[GGA-PBEsol] La2CoSnO6 (Fm-3m, #225): total magnetic moment per atom = 0.30 μB/atom
[AM05] CsLaHf2Se6 (P-6m2, #187) (remark: doubtful: it includes the strain energy of another functional's geometry): formation energy = -1.30 eV per atom
[rSCAN] GaN, isolated sheet: EA = 3.14 eV
[LDA] NiBr2 (R-3m, #166): largest local magnetic moment (spin contribution) = 1.338 μ_B; vs measured: ordered moment 2 μB (CdCl2 type, for Ni)
[r²SCAN] WO3 (Imma, #74) (remark: doubtful: it includes the strain energy of another functional's geometry): formation energy = -2.28 eV per atom; vs measured: WO3 (P21/c): formation enthalpy -842.9 kJ/mol
[SevenNet-l3i5 (machine-learned potential)] RhCo2 (P-3m1, #164), (0001)-plane biaxial strain: +2%, cell clamped out of plane: ΔE vs. the undeformed cell = 6.694 meV/atom, average in-plane stress (tensile positive) = 5.124 GPa
[GGA-PBEsol] HfTaAl3C4 (P-6m2), on the lattice of HfZrAl3C4: electronic density of states near the Fermi level (within about 0.4 eV) = 0.140 states/eV per atom
[LDA] K6IrCrF12 (R-3m): total magnetic moment per atom = 0.15 μB/atom